DFT results

| formula | space group | method | remark | result | measured |
|---|---|---|---|---|---|
| hexagonal Y4SnC2Bi | P-6m2 | MACE-MPA-0 (machine-learned potential) | - | elastic constant C44 36.87 GPa; Poisson's ratio (Hill average) 0.272; longitudinal speed of sound in a polycrystal 4.439 km/s; transverse speed of sound in a polycrystal 2.485 km/s; elastic Debye temperature 290.4 K | - |
| tetragonal TlAlPo2 | I4/mcm | PET-MAD-S 1.6 (machine-learned potential) | - | elastic constant C44 12.52 GPa; Poisson's ratio (Hill average) 0.289; longitudinal speed of sound in a polycrystal 2.214 km/s; transverse speed of sound in a polycrystal 1.205 km/s; elastic Debye temperature 122.7 K | - |
| trigonal ordered Sr0.5Ca0.5ZnSi | P-3m1 | PET-OMat-S (machine-learned potential) | - | elastic constant C44 35.70 GPa; Poisson's ratio (Hill average) 0.194; longitudinal speed of sound in a polycrystal 5.204 km/s; transverse speed of sound in a polycrystal 3.208 km/s; elastic Debye temperature 371.5 K | - |
| tetragonal ordered MgSe0.5Te0.5 | I-42d | r2SCAN | - | elastic constant C44 22.88 GPa; Poisson's ratio (Hill average) 0.339; longitudinal speed of sound in a polycrystal 4.260 km/s; transverse speed of sound in a polycrystal 2.102 km/s; elastic Debye temperature 226.8 K | - |
| rhombohedral NbNi3 | R-3m | PET-OMat-S (machine-learned potential) | - | elastic constant C44 56.33 GPa; Poisson's ratio (Hill average) 0.355; longitudinal speed of sound in a polycrystal 5.795 km/s; transverse speed of sound in a polycrystal 2.747 km/s; elastic Debye temperature 397.3 K | - |
| tetragonal TiWN | I4_1md | PET-MAD-S 1.6 (machine-learned potential) | - | elastic constant C44 98.68 GPa; Poisson's ratio (Hill average) 0.342; longitudinal speed of sound in a polycrystal 5.607 km/s; transverse speed of sound in a polycrystal 2.751 km/s; elastic Debye temperature 401.6 K | - |
| trigonal Hf4SnS3Se7 | P3m1 | PET-OMat-S+D3(BJ) (machine-learned potential) | - | elastic constant C44 12.21 GPa; Poisson's ratio (Hill average) 0.234 | - |
| CdI2-type silicon(IV) sulfide | P-3m1 | PET-OMat-S+D3(BJ) (machine-learned potential) | - | elastic constant C44 10.08 GPa; Poisson's ratio (Hill average) 0.258 | - |
| rhombohedral Sc2InS | R-3m | MACE-MPA-0 (machine-learned potential) | - | elastic constant C44 56.20 GPa; Poisson's ratio (Hill average) 0.265; longitudinal speed of sound in a polycrystal 5.336 km/s; transverse speed of sound in a polycrystal 3.018 km/s; elastic Debye temperature 361.8 K | - |
| tetragonal SrPdSi3 | I4mm | PET-OMAD-S (machine-learned potential) | - | elastic constant C44 56.20 GPa; Poisson's ratio (Hill average) 0.293; longitudinal speed of sound in a polycrystal 5.379 km/s; transverse speed of sound in a polycrystal 2.911 km/s; elastic Debye temperature 367.8 K | Debye temperature = 359 K (polycrystal, calorimetric, low-temperature heat capacity) |
| tetragonal TaTi2Mo5 | P4_2/mmc | MACE-MPA-0 (machine-learned potential) | - | elastic constant C44 38.94 GPa; highest zone-centre vibration of the computed cell 251.5 cm⁻¹; Poisson's ratio (Hill average) 0.370; longitudinal speed of sound in a polycrystal 5.494 km/s; transverse speed of sound in a polycrystal 2.493 km/s; elastic Debye temperature 331.2 K | - |
| trigonal Hf3VAl2C2 | P3m1 | PET-OMat-S (machine-learned potential) | - | elastic constant C44 103.1 GPa; Poisson's ratio (Hill average) 0.216; longitudinal speed of sound in a polycrystal 5.567 km/s; transverse speed of sound in a polycrystal 3.351 km/s; elastic Debye temperature 442.1 K | - |
| rhombohedral Mn3Sb2 | R-3m | r2SCAN | doubtful | elastic constant C44 40.67 GPa; Poisson's ratio (Hill average) 0.244; longitudinal speed of sound in a polycrystal 3.523 km/s; transverse speed of sound in a polycrystal 2.049 km/s; elastic Debye temperature 250.7 K | - |
| tetragonal Na3BrI2 | I4/mmm | PET-OMAD-S (machine-learned potential) | - | elastic constant C44 7.63 GPa; Poisson's ratio (Hill average) 0.251; longitudinal speed of sound in a polycrystal 2.879 km/s; transverse speed of sound in a polycrystal 1.660 km/s; elastic Debye temperature 175.2 K | - |
| tetragonal AgHg2AlS4 | I-42m | PET-OMat-S (machine-learned potential) | - | elastic constant C44 25.41 GPa; Poisson's ratio (Hill average) 0.351; longitudinal speed of sound in a polycrystal 3.746 km/s; transverse speed of sound in a polycrystal 1.795 km/s; elastic Debye temperature 207.8 K | - |
| Pt2NiGe4 | R-3m | MACE-MPA-0 (machine-learned potential) | - | elastic constant C44 41.05 GPa; Poisson's ratio (Hill average) 0.371; longitudinal speed of sound in a polycrystal 3.965 km/s; transverse speed of sound in a polycrystal 1.797 km/s; elastic Debye temperature 234.8 K | - |
| CdSn4Se5 | I4/mmm | PET-OMat-S (machine-learned potential) | - | elastic constant C44 7.64 GPa; Poisson's ratio (Hill average) 0.310; longitudinal speed of sound in a polycrystal 3.397 km/s; transverse speed of sound in a polycrystal 1.782 km/s; elastic Debye temperature 197.5 K | - |
| trigonal barium hydride nitride | P-3m1 | r2SCAN | - | elastic constant C44 15.87 GPa; Poisson's ratio (Hill average) 0.269; longitudinal speed of sound in a polycrystal 3.335 km/s; transverse speed of sound in a polycrystal 1.876 km/s; elastic Debye temperature 218.4 K | - |
| trigonal NaGeBiTe3 | P3m1 | MACE-MPA-0 (machine-learned potential) | - | elastic constant C44 16.77 GPa; Poisson's ratio (Hill average) 0.279; longitudinal speed of sound in a polycrystal 2.932 km/s; transverse speed of sound in a polycrystal 1.623 km/s; elastic Debye temperature 170.4 K | - |
| RbCrSe2 | R3m | HSE06 | - | elastic constant C44 25.43 GPa; largest spin moment on one atom 3.224 μB; Poisson's ratio (Hill average) 0.242; longitudinal speed of sound in a polycrystal 4.164 km/s; transverse speed of sound in a polycrystal 2.429 km/s; elastic Debye temperature 274.8 K | - |
| hexagonal IrAl2 | P-62m | PET-OMAD-S (machine-learned potential) | - | elastic constant C44 72.62 GPa; Poisson's ratio (Hill average) 0.307; longitudinal speed of sound in a polycrystal 5.393 km/s; transverse speed of sound in a polycrystal 2.845 km/s; elastic Debye temperature 390.0 K | - |
| hexagonal ScAgGa | P6_3/mmc | PET-MAD-S 1.6 (machine-learned potential) | - | elastic constant C44 38.87 GPa; Poisson's ratio (Hill average) 0.276; longitudinal speed of sound in a polycrystal 4.736 km/s; transverse speed of sound in a polycrystal 2.636 km/s; elastic Debye temperature 331.2 K | - |
| trigonal Ni2AgIn2 | P-3m1 | PET-OMat-S (machine-learned potential) | - | elastic constant C44 26.74 GPa; Poisson's ratio (Hill average) 0.359; longitudinal speed of sound in a polycrystal 3.947 km/s; transverse speed of sound in a polycrystal 1.849 km/s; elastic Debye temperature 238.4 K | - |
| cubic ScAgCuIn | F-43m | PBEsol | - | elastic constant C44 66.52 GPa; Poisson's ratio (Hill average) 0.345 | - |